Calculated properties

At the DFT-PBEsol level, cubic SrVO3 in Pm-3m (+2.4% biaxial strain in the (110) plane) shows a near-Fermi-level density of states (DOS, window half-width ≈ 0.2 eV) of 0.330 states/eV per atom, a largest local spin magnetic moment μ_spin of 0.000 μ_B, a strain energy of 14.64 meV/atom and an average of the two in-plane principal stresses (tension taken as positive) of 8.748 GPa. At the DFT-r2SCAN level, Pb2ZrSnO6 in R3m shows an electron band mass of 0.36 mₑ. At the PET-OMat-S (machine-learned potential) level, L12 Fe3Au shows a cell volume per atom of 13.4 Å3/atom. At the DFT (LDA) level, CdCr2Se4 spinel shows a net spin moment of 0.86 μB per atom. Experiment gives it a saturation moment per atom of 0.8543 μB (magnetometry).